Formula & Space group & System & Functional & Remark & Result & experiment \\
\hline
rhombohedral Cs2LiGaF6 & R3m & - & HSE06 & - & theoretical lowest direct bandgap 8.31 eV & - \\
orthorhombic Li4HgP2 & Immm & - & r²SCAN+rVV10 & - & volume per atom 21.1 Å³/atom & - \\
rhombohedral potassium lutetium sulfide & R-3m & - & the Bethe-Salpeter equation (on r²SCAN's bands) & - & BSE binding energy of the lowest singlet exciton 0.437 eV; splitting between the lowest singlet and the lowest bright exciton 44 meV; energy of the first non-dark singlet exciton relative to the lowest singlet 8 meV; exciton singlet–triplet splitting 116.7 meV & - \\
triclinic Tl4Ta2Se11 & P-1 & - & r²SCAN+rVV10 & - & total (electronic + ionic) dielectric constant 16.3 & - \\
Mg2ZnP2 & P3m1 & - & a calculation of effective masses (r²SCAN on HSE06's structure, without spin-orbit coupling) & - & magnitude of the exchange splitting of the valence band edge 0.00 eV; average effective mass of the heavier carrier (r2SCAN) 0.45 m₀ & - \\
trigonal sodium hexafluorozirconate & P-31m & - & r2SCAN & - & total (electronic + ionic) dielectric constant 5.8 & - \\
monoclinic strontium perrhenate & P2_1/c & - & r2SCAN & - & magnetic moment per atom 0.00 μB/atom & - \\
hexagonal PrHg2 & P6/mmm & - & r2SCAN & 4f moments left out & largest local moment 0.13 μ_B; saturation magnetization 0.04 T; spin polarization ratio at the Fermi energy (absolute value) 24 %; energy of the lowest non-ferromagnetic order relative to the ferromagnetic state 6 meV per magnetic atom & - \\
Zr2RhH2 & I4/mmm & - & PBEsol & - & logarithmically averaged phonon energy ħω_log 13.7 meV; clean-limit London penetration depth 59 nm; clean-limit coherence length 81 nm; relative spread of the superconducting gap Δk across the Fermi surface 53 %; λ × mean-squared phonon energy 540 meV² & - \\
monoclinic PbSi2O6 & C2 & - & r2SCAN & - & theoretical bandgap 2.33 eV & - \\
triclinic La6PtBr10 & P-1 & - & r²SCAN+rVV10 & - & volume per atom 33.0 Å³/atom & - \\
orthorhombic Tl2ZnTe2 & Ibam & - & r²SCAN+rVV10 & - & volume per atom 32.9 Å³/atom & - \\
NaHSe & P63mc & - & r2SCAN & - & formation energy per atom -0.62 eV/atom & NaHSe (phase not stated): formation enthalpy = -27.8 kcal/mol, or -0.402 eV/atom (298 K) \\
GaTaF6 & Fm-3m & - & r2SCAN & - & magnetic moment per atom 0.00 μB/atom & - \\
fluorite-type mercuric fluoride & - & - & optB86b-vdW & - & volume per atom 14.5 Å³/atom & volume = 14.17 Å³/atom (diffraction) \\
tetragonal KIBr2Cl2 & I4cm & - & r²SCAN+rVV10 & - & formation energy per atom -0.89 eV/atom & - \\
orthorhombic Sr3In11 & Immm & - & r²SCAN, for the best-conducting or the mean polarisation & - & ħω_p of the lowest plasmon (most conductive polarisation or polarisation average) 11.02 eV & - \\
rock-salt magnesium sulfide & - & - & r2SCAN & - & magnetic moment per atom 0.00 μB/atom & - \\
pseudo-scheelite cesium perrhenate & - & - & HSE06 & - & theoretical bandgap 5.99 eV & - \\
tetragonal ordered NbPtGa0.5Al0.5 & P-4m2 & - & HSE06 & - & electronic part of the relative permittivity (εel) 21.10; frequency of the lowest-lying optic mode at the zone centre 120 cm^-1; highest Γ-point phonon frequency including LO–TO splitting 328 cm^-1 & - \\
rhombohedral K2Ga2As2O7 & R-3m & - & HSE06 & - & theoretical bandgap 5.52 eV & - \\
LiPF6 & R-3 & - & r²SCAN+rVV10 & - & theoretical bandgap 9.30 eV & - \\
rhombohedral BiSnTe2 & R-3m & - & r²SCAN+rVV10 & - & ρ 7.56 g cm⁻³; energy relative to the most stable decomposition products 115 meV atom⁻¹; atomisation energy per atom 2.90 eV/atom; Fermi-level density of states 0.56 per eV per atom & - \\
orthorhombic BaGa2Se4 & Cccm & temperature: 300 & Boltzmann equation in PET-MAD, on a structure that the potential relaxed and DFT didn't & - & relative coherence contribution to the lattice thermal conductivity at 300 K (BTE, machine-learned potential) 4 %; relative contribution of four-phonon processes to the scattering of heat-carrying modes at 300 K, from the Boltzmann transport equation with a machine-learned potential 9 %; MFP below which phonons contribute 50% of κ_lat at 300 K (ML potential, BTE) 22.5 nm & - \\